Calculated properties

Calculations on Zr3Cu4Si6 (I4/mmm) (r2SCAN structure) with PBEsol yield a ballistic conductance per area (across the (001) plane) of 0.171 ×10¹⁵ S/m², a ballistic conductance per area (across the (100) plane) of 0.367 ×10¹⁵ S/m², a ballistic conductance per area (across the (110) plane) of 0.340 ×10¹⁵ S/m², a ballistic conductance per area (across the (101) plane) of 0.365 ×10¹⁵ S/m² and a ballistic conductance per area (across the (111) plane) of 0.340 ×10¹⁵ S/m². Calculations on a Pca2_1 ZrO2 (111) slab in vacuum (8 cation layers) (polar axis: c, adsorbed H2O: 4 per face, cell area: 46 Å²) with r²SCAN+rVV10 (remark: not checked against measurements; includes the effect of the field from its faces' net charge) yield an excess stress per face along the cell's 7.17 Å edge (positive if tensile) of -2.35 N/m, an excess stress per face perpendicular to the cell's 7.17 Å edge (positive if tensile) of -0.55 N/m and a magnitude of the shear excess stress per face along the cell's 7.17 Å edge of 0.47 N/m. Calculations on zinc blende AlN with Zn on 4.17% of the cation sites and Ta on 2.08% of the cation sites (stress-free, one quasi-random Al45Zn2TaN48 cell) with LDA (remark: not checked against measurements) yield an energy relative to the wurtzite phase of 53.4 meV per formula unit. With PBE0-D3(BJ)//ωB97X-D3(BJ), we obtain for gaseous Se(NMe2)2 (name: bis(dimethylamido)selenium) (remark: not checked against measurements; the ion is at best metastable) an adiabatic electron affinity of 0.06 eV and an anion vertical detachment energy of 1.46 eV. With ωB97M-V//ωB97X-D3(BJ), we obtain for the gas-phase dissociation In(allyl)Me2⁻ (rearranged) → InMe2 + allyl⁻ (remark: not checked against measurements) a dissociation energy at 0 K of 2.07 eV. With r²SCAN with semicore states, we obtain for a Zn atom (bonded to 4 O at 1.93 to 2.04 Å) in amorphous mixed oxide of indium, gallium and zinc in the atomic proportions 1:1:4 (non-defective cell, melt-quench realization 1) (remark: such values missed their lab check; a learned potential made the glass) a quadrupole coupling C_Q of ⁶⁷Zn of 15.1 MHz. With RPBE on r²SCAN+rVV10 geometries, we obtain for one W atom on free-standing monolayer 1H-WS2 with one W vacancy (remark: the same calculation in r2SCAN+rVV10 missed its lab check) a binding energy (at its deepest site, against the free atom, positive if bound) of 14.03 eV and an energy relative to an adatom on the pristine sheet (at its deepest site) of -13.22 eV. With r²SCAN+rVV10//rev-vdW-DF2, we obtain for the Al(CH3CH(CH2)CH3)3I surface species on the Al-terminated (110) facet of γ-phase TiAl (remark: the same calculation in rev-vdW-DF2 missed its lab check; the slab's lower magnetic state isn't used) a formation energy (against Al(s), CH4(g), HI(g) and H2(g)) of 6.07 eV. Calculations on the reaction CoO* → Co* + O* on Co(0001) with optB88-vdW//rev-vdW-DF2 (remark: the same calculation in rev-vdW-DF2 missed its lab check; the saddle has no imaginary mode on a rigid slab) yield an activation barrier from the adsorbed reactant of 0.06 eV. With HSE06, we obtain for a substitutional W atom (W_Si) in diamond cubic Si (#227) (charge state 0, 2 unpaired spins) (remark: from a small supercell, whose images affect the defect strongly) a distance from W to Si (the 4 nearest Si) of 2.44 Å and a stretching force constant between W and Si (the 4 nearest Si) of 10.6 eV/Å². Calculations on Ca-Ti co-doped wurtzite GaN with 12.5% Ca and 12.5% Ti on the cation sites (σ = 0, single SQS configuration, Ga36Ca6Ti6N48) with PBEsol (remark: not checked against measurements) yield a static permittivity perpendicular to c (at fixed strain) of 11.94 and a static permittivity along c (at fixed strain) of 13.74. With rev-vdW-DF2, we obtain for Hf(NH)Br* on Hf/N-terminated HfN(100) (remark: the program warned about an electronic state) a shortest bond from adsorbate Hf to surface N of 2.07 Å, a shortest bond from adsorbate Hf to surface Hf of 3.05 Å, a shortest bond from adsorbate Br to surface Hf of 2.87 Å, a shortest bond from adsorbate N to surface Hf of 2.13 Å, a Hf-Br bond length within the adsorbate of 2.67 Å and a Hf-N bond length within the adsorbate of 1.98 Å. With PBEsol + Landauer transport, we obtain for the Σ3 (111)[1-10] symmetric tilt grain boundary in bcc Nb (remark: the same calculation in r2SCAN missed its lab check; a lower structure of the clean boundary exists) a specific resistance of 0.424 fΩ m², a mean electron reflection probability of 44.6 % and a Landauer conductance per area of 1.051 ×10¹⁵ S/m². Calculations on an adatom of Ti on free-standing monolayer arsenene (buckled honeycomb) with r²SCAN+rVV10 yield a most stable charge with Fermi level in mid gap of 0.00 e. Calculations on a wurtzite-phase AlN (0001) layer between two grounded N-terminated VN (111) contacts (8-cation-layer monodomain film, abrupt interfaces, NaCl-type VN strained to match) with PBEsol with a finer k-mesh on r²SCAN+rVV10 geometries (remark: the same calculation in HSE06 missed its lab check; the electrode is strained by up to 5.6%; an electrode reconstructed) yield an electron barrier (interface that the polarization points away from) of 3.02 eV, an electron barrier (interface that the polarization points toward) of 3.50 eV, a hole barrier (interface that the polarization points away from) of 1.22 eV and a hole barrier (interface that the polarization points toward) of 0.74 eV. With one-shot HSE06 on r²SCAN+rVV10 orbitals and geometries, we obtain for a slab model of the cubic HfO2 (111) surface (Fm-3m, free-standing, 5 cation layers) (double-sided H2O adsorption, 2 per side per 44 Å² cell) (remark: the same calculation in r2SCAN+rVV10 missed its lab check; the film left that phase as it relaxed, and what it became depends on the search; the bare film was held to its symmetry) an energy change from the bare film (per H2O taken up, negative if favorable) of -1.500 eV. Calculations on copper interstitial in amorphous Y2O3 (charge state 0, averaged over cells) with DD-PBE0 on r²SCAN geometries (remark: not checked against measurements; a learned potential made the glass; charge or spin leaves the guest in some cells) yield a barrier to migrate 10 Å from its lowest site of 2.86 eV. Calculations on the F–F complex (F_O–F_i) in monoclinic InGaZnO4 (#10) (Ga and Zn ordered in rows, charge +1, spin 1/2, on the O site with 2 Ga and 2 Zn at a mean 1.99 Å, about C1 symmetry, nucleus: Ga with 5 O at 1.89 to 2.09 Å, 3.5 Å from the atom with the most spin) with PBEsol on HSE06 geometries (remark: the sign means little, as η is near 1) yield a quadrupole coupling eQVzz/h of ⁶⁹Ga of 6.23 MHz. With HSE06 on r²SCAN geometries, we obtain for an O atom (bonded to 3 In; 3.87 Å from the defect) at interstitial H (charge +1; as a hydroxyl; nearest metals In at 2.9 Å, In at 2.9 Å, In at 2.9 Å, In at 3.1 Å and In at 3.1 Å) in amorphous In2O3 (remark: such values missed their lab check; a learned potential made the glass; the sign means little, as η is near 1) a quadrupole coupling C_Q of ¹⁷O of -4.90 MHz. With r²SCAN+rVV10, we obtain for α-quartz SiO2(0001) with 9.7 geminal silanols per nm², after adsorbing 4.2 HF per nm² (1.44 nm² cell) (remark: a rebuilt layer, which a real surface needn't reach) a highest occupied level of the slab (relative to vacuum) of -7.78 eV and a lowest unoccupied level of the slab (relative to vacuum) of -1.44 eV. Calculations on reacted GeH4 (split into GeH3 (on Ni) and H (on Ni)) on bare NiAl(110) (coverage 1.08 per nm²) with r²SCAN on r²SCAN+rVV10 geometries (remark: other products may be lower) yield a work function with the adsorbate of 4.57 eV. With ωB97M-V/SMD//B3LYP-D4 with 12 explicit outer waters, we obtain for the aqueous half-reaction [MoOF(OH)3]⁻ + H2O + e⁻ ⇌ [MoF(OH)5]²⁻ (remark: the method's mean absolute error on like measurements is 0.19 V) a standard reduction potential vs SHE of -0.75 V. With harmonic transition-state theory on RPBE//rev-vdW-DF2, we obtain for COOH* ⟶ CO2* + H* at the Si-terminated (011) facet of IrSi (lattice constants b < a < c) a log10 of the forward rate constant in s⁻¹ (200 °C) of 6.3, a log10 of the forward rate constant in s⁻¹ (300 °C) of 7.5, a log10 of the forward rate constant in s⁻¹ (400 °C) of 8.3 and a log10 of the backward rate constant in s⁻¹ (300 °C, per site at unit coverages) of 5.0. With CCSD(T)//ωB97X-D3(BJ), we obtain for the gas-phase ion-pair formation e⁻ + Et2S2 → CH3CH2S⁺ (rearranged) + CH3CH2S⁻ + e⁻ (parent molecule: diethyl disulfide) (remark: not checked against measurements) a thermochemical threshold energy at 0 K of 8.07 eV. Calculations on perovskite-type BaTiO3 in which calcium replaces 2 of the barium atoms in 8 formula units (single quasirandom supercell, fully relaxed at zero pressure, P4mm phase, pseudocubic lattice parameters a ≤ b ≤ c) with LDA (remark: the same calculation in r2SCAN+rVV10 missed its lab check; the perovskite cell's tilts and polarity may come from its cation order; the cell is polar, so this may be a frozen ferroelectric's response) yield a soft-mode frequency along a of 84 cm-1, a soft-mode frequency along b of 84 cm-1, a soft-mode frequency along c of 171 cm-1, a soft-mode share of the ionic permittivity along a of 0.92, a soft-mode share of the ionic permittivity along b of 0.92 and a soft-mode share of the ionic permittivity along c of 0.34. Calculations on the helium–scandium neutral-atom pair in isolation (pair energy minus the sum of the isolated-atom energies, lowest state found) with scalar-relativistic PBE0 (remark: not checked against measurements) yield an interaction energy (0.05 Å apart) of 8561.4 eV, an interaction energy (0.07 Å apart) of 5457.3 eV, an interaction energy (0.1 Å apart) of 3251.4 eV, an interaction energy (0.125 Å apart) of 2301.9 eV, an interaction energy (0.15 Å apart) of 1717.0 eV and an interaction energy (0.2 Å apart) of 1056.8 eV. Calculations on the germanium–zirconium neutral-atom pair in isolation (lowest-energy state found, ratio of the interatomic potential to the unscreened nuclear repulsion) with scalar-relativistic r²SCAN (remark: not checked against measurements) yield a screening function (0.7 Å apart) of 0.0232, a screening function (0.8 Å apart) of 0.0158 and a screening function (0.9 Å apart) of 0.0112. Calculations on one Sn adatom on unsupported puckered single-layer SnSe with HSE06 (remark: an unsure charge correction; a charge is only barely stable; such values missed their lab check) yield a transition level above valence band (-1/-2) of 1.57 eV, a transition level below conduction band (-1/-2) of 0.03 eV and a transition level relative to the vacuum level (-1/-2) of -3.20 eV. Calculations on a Zn atom (bonded to 4 O at 1.97 to 2.02 Å) in amorphous mixed oxide of indium, gallium and zinc in the atomic proportions 2:1:3 (non-defective cell, melt-quench realization 1) with r²SCAN with semicore states (remark: such values missed their lab check; a learned potential made the glass) yield a quadrupole coupling C_Q of ⁶⁷Zn of 22.7 MHz. Calculations on trigonal Ta2N (#162) with r²SCAN+rVV10 on rescaled r²SCAN geometries yield a formation energy of -1.1 eV per atom. When it is measured, the formation enthalpy is -270.7 kJ/mol (298.15 K, combustion bomb calorimetry). Calculations on TMIn adsorbed on the clean Ni(111) surface (coverage 1.20 per nm², reacted: split into InCH3 (on Ni) and 2 × CH3 (on Ni), 2 In-C bonds opened) with rev-vdW-DF2 (remark: the same calculation in r2SCAN+rVV10 missed its lab check; other products may be lower) yield a reactive adsorption energy from the gas (negative if exothermic) of -2.98 eV. Calculations on the gas-phase dissociative ionization e⁻ + As(vinyl) → As⁺ + C2H3 + 2 e⁻ with ωB97M-V//ωB97X-D3(BJ) (remark: not checked against measurements; an atom's spin-orbit lowering may be too small) yield a thermochemical threshold energy at 0 K of 12.49 eV.